Calculated properties

* CrVO4-type aluminium phosphate: r²SCAN volume per atom 10 Å³ per atom; vs experimental value: AlPO4 (P3121): volume 12.86 Å³/atom (diffraction)
* YB3O6 (Cccm): r2SCAN+rVV10 volume per atom 10 Å³ per atom
* Y3Pa3Ge2Si9 (Pmma): r²SCAN volume per atom 20 Å³ per atom
* Na8Mg2In4SnGeTeSe4S11 (P1): r2SCANh volume per atom 22 Å³ per atom
* Cu16PdB16Se15S16 (P1): r2SCANh volume per atom 15 Å³ per atom
* SrYPt2 (Pmmn): r²SCAN volume per atom 24 Å³ per atom
* Ti3N (P63/mmc): r²SCAN volume per atom 14 Å³ per atom
* Na3SF (Pnma): r²SCAN volume per atom 17 Å³ per atom